DFT results

Sr2CsCl5 in Immm was studied in r2SCAN+rVV10, where its max. phonon frequency equals 274 1/cm, its highest longitudinal-optic mode frequency at the Brillouin zone centre equals 274 1/cm, its arithmetic mean of the phonon frequencies equals 127 1/cm, its Debye temp. (from avg. phonon frequency) equals 243 K, its maximum phonon gap equals 14 1/cm and its zero-point energy (ZPE) equals 23.6 meV/atom.
VS in Cmcm was studied in r2SCAN meta-GGA, where its max. phonon frequency equals 373 1/cm, its arithmetic mean of the phonon frequencies equals 243 1/cm, its Debye temp. (from avg. phonon frequency) equals 466 K, its maximum phonon gap equals 29 1/cm, its zero-point energy (ZPE) equals 45.2 meV/atom and its gravimetric heat capacity at constant volume (298 K) equals 0.532 J/g·K.
Within r2SCAN+rVV10, C9H6N12S4Zn4 in R3m is found to have a max. phonon frequency of 3251 1/cm, an arithmetic mean of the phonon frequencies of 792 1/cm, a Debye temp. (from avg. phonon frequency) of 1520 K, a maximum phonon gap of 1075 1/cm, a zero-point energy (ZPE) of 147.3 meV/atom and a gravimetric heat capacity at constant volume (298 K) of 0.694 J/g·K.
Within r2SCAN meta-GGA, Ba3B6O13H2 in Pc is found to have a max. phonon frequency of 3437 1/cm, a highest longitudinal-optic mode frequency at the Brillouin zone centre of 3437 1/cm, an arithmetic mean of the phonon frequencies of 662 1/cm, a Debye temp. (from avg. phonon frequency) of 1269 K, a maximum phonon gap of 1599 1/cm and a zero-point energy (ZPE) of 123.0 meV/atom.
BiAgCaSr in F-43m was studied in r2SCAN+rVV10 (remark: may be too low, without LO-TO splitting), where its max. phonon frequency equals 176 1/cm.
ZnSrO2 in P3121 was studied in r2SCAN meta-GGA, where its max. phonon frequency equals 646 1/cm, its highest longitudinal-optic mode frequency at the Brillouin zone centre equals 645 1/cm, its arithmetic mean of the phonon frequencies equals 267 1/cm, its Debye temp. (from avg. phonon frequency) equals 512 K, its maximum phonon gap equals 119 1/cm and its zero-point energy (ZPE) equals 49.7 meV/atom.
Ce2O3 in P-3m1 was studied in r2SCAN+U, where its max. phonon frequency equals 539 1/cm, its highest longitudinal-optic mode frequency at the Brillouin zone centre equals 539 1/cm, its arithmetic mean of the phonon frequencies equals 253 1/cm, its Debye temp. (from avg. phonon frequency) equals 485 K, its maximum phonon gap equals 0 1/cm and its zero-point energy (ZPE) equals 47.0 meV/atom.
Within r2SCAN meta-GGA, Ni20Hf3B6 in Fm-3m is found to have a max. phonon frequency of 541 1/cm, an arithmetic mean of the phonon frequencies of 262 1/cm, a Debye temp. (from avg. phonon frequency) of 502 K, a maximum phonon gap of 124 1/cm, a zero-point energy (ZPE) of 48.7 meV/atom and a gravimetric heat capacity at constant volume (298 K) of 0.350 J/g·K.
Within r2SCAN meta-GGA, V2S3 in P-1 is found to have a max. phonon frequency of 387 1/cm, an arithmetic mean of the phonon frequencies of 242 1/cm, a Debye temp. (from avg. phonon frequency) of 464 K, a maximum phonon gap of 9 1/cm, a zero-point energy (ZPE) of 45.0 meV/atom and a gravimetric heat capacity at constant volume (298 K) of 0.556 J/g·K.
CaSrN2 in C2/m was studied in r2SCAN meta-GGA (remark: may be too low, without LO-TO splitting), where its max. phonon frequency equals 1498 1/cm.
Within r2SCAN meta-GGA, Th2NaK3O6 in C2/c is found to have a max. phonon frequency of 561 1/cm, an arithmetic mean of the phonon frequencies of 229 1/cm, a Debye temp. (from avg. phonon frequency) of 439 K, a maximum phonon gap of 0 1/cm, a zero-point energy (ZPE) of 42.6 meV/atom and a gravimetric heat capacity at constant volume (298 K) of 0.378 J/g·K.
Cu2GeF6 in P42/mnm was studied in r2SCAN meta-GGA (remark: has imaginary modes; may be too low, without LO-TO splitting), where its max. phonon frequency equals 585 1/cm.
Within r2SCAN meta-GGA, ScAlCO in P63mc is found to have a max. phonon frequency of 829 1/cm, an arithmetic mean of the phonon frequencies of 424 1/cm, a Debye temp. (from avg. phonon frequency) of 814 K, a maximum phonon gap of 24 1/cm, a zero-point energy (ZPE) of 78.9 meV/atom and a gravimetric heat capacity at constant volume (298 K) of 0.704 J/g·K.
Within r2SCAN+rVV10, YAgTe2 in P-421m is found to have a max. phonon frequency of 197 1/cm, a highest longitudinal-optic mode frequency at the Brillouin zone centre of 197 1/cm, an arithmetic mean of the phonon frequencies of 100 1/cm, a Debye temp. (from avg. phonon frequency) of 192 K, a maximum phonon gap of 0 1/cm and a zero-point energy (ZPE) of 18.6 meV/atom.
monoclinic SiP2O7 in P21/c was studied in r2SCAN meta-GGA, where its max. phonon frequency equals 1331 1/cm, its highest longitudinal-optic mode frequency at the Brillouin zone centre equals 1331 1/cm, its arithmetic mean of the phonon frequencies equals 590 1/cm, its Debye temp. (from avg. phonon frequency) equals 1131 K, its maximum phonon gap equals 163 1/cm and its zero-point energy (ZPE) equals 109.7 meV/atom.
Within r2SCAN+rVV10, alpha-MnTe in P63/mmc is found to have a max. phonon frequency of 187 1/cm, a highest longitudinal-optic mode frequency at the Brillouin zone centre of 187 1/cm, an arithmetic mean of the phonon frequencies of 112 1/cm, a Debye temp. (from avg. phonon frequency) of 214 K, a maximum phonon gap of 0 1/cm and a zero-point energy (ZPE) of 20.8 meV/atom. As measured, it has a Debye temperature of 160 K (hexagonal).
Within r2SCAN+rVV10, Bi4As2S3 in P-3m1 (remark: has imaginary modes) is found to have a max. phonon frequency of 245 1/cm.
omega-phase Zr was studied in r2SCAN meta-GGA, where its max. phonon frequency equals 210 1/cm, its arithmetic mean of the phonon frequencies equals 133 1/cm, its Debye temp. (from avg. phonon frequency) equals 256 K, its maximum phonon gap equals 0 1/cm, its zero-point energy (ZPE) equals 24.8 meV/atom and its gravimetric heat capacity at constant volume (298 K) equals 0.263 J/g·K. In experiments on Zr (P6/mmm), the Debye temperature is 306.1 K (polycrystal, from elastic constants, from ultrasonic speeds at about 7-11 GPa).
MgBi4O9 in P2/c was studied in r2SCAN meta-GGA, where its max. phonon frequency equals 671 1/cm, its arithmetic mean of the phonon frequencies equals 299 1/cm, its Debye temp. (from avg. phonon frequency) equals 573 K, its maximum phonon gap equals 0 1/cm, its zero-point energy (ZPE) equals 55.5 meV/atom and its gravimetric heat capacity at constant volume (298 K) equals 0.283 J/g·K.
InAs2Se6 in C2/c was studied in r2SCAN+rVV10 (remark: may be too low, without LO-TO splitting), where its max. phonon frequency equals 317 1/cm.
WN2 in P6422 was studied in r2SCAN meta-GGA, where its max. phonon frequency equals 1224 1/cm.
Within r2SCAN meta-GGA, CaV2O6 in C2/m is found to have a max. phonon frequency of 1050 1/cm, a highest longitudinal-optic mode frequency at the Brillouin zone centre of 1049 1/cm, an arithmetic mean of the phonon frequencies of 401 1/cm, a Debye temp. (from avg. phonon frequency) of 769 K, a maximum phonon gap of 59 1/cm and a zero-point energy (ZPE) of 74.5 meV/atom.
BiSeBr in Pnma was studied in r2SCAN+rVV10, where its max. phonon frequency equals 196 1/cm, its highest longitudinal-optic mode frequency at the Brillouin zone centre equals 196 1/cm, its arithmetic mean of the phonon frequencies equals 103 1/cm, its Debye temp. (from avg. phonon frequency) equals 197 K, its maximum phonon gap equals 0 1/cm and its zero-point energy (ZPE) equals 19.1 meV/atom.
Within r2SCAN+U, Sr2La3CoFe4O15 in R3m (remark: has imaginary modes; may be too low, without LO-TO splitting) is found to have a max. phonon frequency of 737 1/cm.
Within r2SCAN+rVV10, SiAsS in P-1 is found to have a max. phonon frequency of 555 1/cm, a highest longitudinal-optic mode frequency at the Brillouin zone centre of 550 1/cm, an arithmetic mean of the phonon frequencies of 258 1/cm, a Debye temp. (from avg. phonon frequency) of 496 K, a maximum phonon gap of 80 1/cm and a zero-point energy (ZPE) of 48.1 meV/atom.
YN in P63/mmc was studied in r2SCAN meta-GGA, where its max. phonon frequency equals 619 1/cm, its highest longitudinal-optic mode frequency at the Brillouin zone centre equals 619 1/cm, its arithmetic mean of the phonon frequencies equals 311 1/cm, its Debye temp. (from avg. phonon frequency) equals 597 K, its maximum phonon gap equals 0 1/cm and its zero-point energy (ZPE) equals 57.9 meV/atom.
Ba6AsP3 in R3 was studied in r2SCAN+rVV10, where its max. phonon frequency equals 243 1/cm, its highest longitudinal-optic mode frequency at the Brillouin zone centre equals 243 1/cm, its arithmetic mean of the phonon frequencies equals 112 1/cm, its Debye temp. (from avg. phonon frequency) equals 215 K, its maximum phonon gap equals 22 1/cm and its zero-point energy (ZPE) equals 20.8 meV/atom.
NiCuP2O7 in C2 was studied in r2SCAN+U, where its max. phonon frequency equals 1241 1/cm, its highest longitudinal-optic mode frequency at the Brillouin zone centre equals 1241 1/cm, its arithmetic mean of the phonon frequencies equals 485 1/cm, its Debye temp. (from avg. phonon frequency) equals 931 K, its maximum phonon gap equals 180 1/cm and its zero-point energy (ZPE) equals 90.2 meV/atom.
Within r2SCAN meta-GGA, Eu2RbF8 in C2/m (remark: may be too low, without LO-TO splitting) is found to have a max. phonon frequency of 422 1/cm.
TiNaF4 in Pbcn was studied in r2SCAN+U, where its max. phonon frequency equals 683 1/cm, its highest longitudinal-optic mode frequency at the Brillouin zone centre equals 682 1/cm, its arithmetic mean of the phonon frequencies equals 273 1/cm, its Debye temp. (from avg. phonon frequency) equals 524 K, its maximum phonon gap equals 21 1/cm and its zero-point energy (ZPE) equals 50.8 meV/atom.
Within r2SCAN meta-GGA, ScMnSi in P-62m is found to have a max. phonon frequency of 368 1/cm, an arithmetic mean of the phonon frequencies of 226 1/cm, a Debye temp. (from avg. phonon frequency) of 434 K, a maximum phonon gap of 24 1/cm, a zero-point energy (ZPE) of 42.1 meV/atom and a gravimetric heat capacity at constant volume (298 K) of 0.525 J/g·K.
brannerite-type V2MgO6 was studied in r2SCAN meta-GGA, where its max. phonon frequency equals 1014 1/cm, its highest longitudinal-optic mode frequency at the Brillouin zone centre equals 1014 1/cm, its arithmetic mean of the phonon frequencies equals 416 1/cm, its Debye temp. (from avg. phonon frequency) equals 798 K, its maximum phonon gap equals 0 1/cm and its zero-point energy (ZPE) equals 77.4 meV/atom.